With rSCAN, we obtain for FeCoGeSi [P21] (+1.5% biaxial strain in the (001) plane) a maximum atom-resolved spin moment of 1.083 μB, an E(ε) − E(0) of 5.453 meV/atom and an average of the two in-plane principal stresses (tension taken as positive) of 4.710 GPa.
With r2SCAN+rVV10, we obtain for MgNiO$_{2}$ [No. 12] (biaxial ε$_{∥}$ = +0.75%, (001) plane) a maximum atom-resolved spin moment of 1.668 μB.
With PBEsol, we obtain for calcite-type chromium borate a maximum atom-resolved spin moment of 2.407 μB.
With AM05, we obtain for HgV$_{2}$P$_{4}$O$_{14}$ [No. 2] (biaxial ε$_{∥}$ = -1%, (010) plane) a maximum atom-resolved spin moment of 1.474 μB.
With PBE+U, we obtain for Cu$_{3}$Fe$_{3}$MoO$_{8}$ [No. 166] a maximum atom-resolved spin moment of 3.730 μB.
Calculations on SrRu$_{2}$GeO$_{6}$ [No. 123] (pressurized to 2 GPa) with HSEsol (remark: doubtful) yield a maximum atom-resolved spin moment of 1.072 μB.
Calculations on Sr2Y2Ni4O11 [Cmmm] with r²SCAN yield a maximum atom-resolved spin moment of 1.020 μB.
Calculations on Zr5FeAs3 [P63/mcm] with PBE yield a maximum atom-resolved spin moment of 1.520 μB.
With PW91, we obtain for cuprous chromite [No. 12] (biaxial ε$_{∥}$ = +0.5%, (001) plane) a maximum atom-resolved spin moment of 2.701 μB. Experiment gives unstrained CuCrO2 (R-3m) an ordered moment of 2.8 μB (single crystal, for Cr, 5 K, neutron diffraction).
With PBE, we obtain for GdYBi$_{2}$ [No. 166] a maximum atom-resolved spin moment of 6.764 μB.
With PBEsol+U, we obtain for nickel oxide [No. 166] a maximum atom-resolved spin moment of 1.663 μB. When NiO (R-3m) is measured, the ordered moment is 1.8 μB (NaCl type, rhombohedrally distorted, for Ni).
With B3LYP, we obtain for FeAlN2O8 [C2] a maximum atom-resolved spin moment of 4.091 μB.